Simulation summary

formula & symmetry & system & method & volume per atom [Å³ per atom] & observed \\
\hline
Ca4PBiBrCl & P2/m & - & LDA & 27.0 & - \\
γ′-TaCo$_{3}$ & - & (111) plane strained biaxially by +2.4% & PBEsol & 12.0 & unstrained TaCo3 (Pm-3m): volume = 12.36 Å³/atom (diffraction) \\
Y$_{2}$ScInN$_{4}$ & Pmmm & - & r2SCAN & 13.4 & - \\
Ga$_{2}$Al$_{2}$PN$_{3}$ & Pmm2 & - & PBEsol & 12.8 & - \\
Mg$_{3}$BN$_{3}$ & P4/mmm & - & r2SCAN & 10.6 & Mg3BN3 (P63/mmc): volume = 12.46 Å³/atom (diffraction) \\
rock-salt InP & Fm-3m & -0.75% uniaxial strain along [111] & GFN1-xTB (tight binding) & 20.0 & unstrained InP (F-43m): volume = 25.41 Å³/atom (diffraction) \\
Al6MoWCo4 & I4/mmm & - & PBEsol & 12.5 & - \\
TiNb$_{2}$ & Cmmm & - & BEEF-vdW & 17.8 & - \\
Ca2SeF2 & I4/mmm & - & ωB97X & 17.9 & - \\
CsIF$_{6}$ & R$\bar{3}$ & (10$\bar{1}$0) plane strained biaxially by +1% & LDA & 16.6 & - \\
Pd2P4S5O7 & P1 & - & r2SCAN & 16.6 & - \\
La2CuAuZn4Sn2 & Amm2 & - & r2SCAN & 21.3 & - \\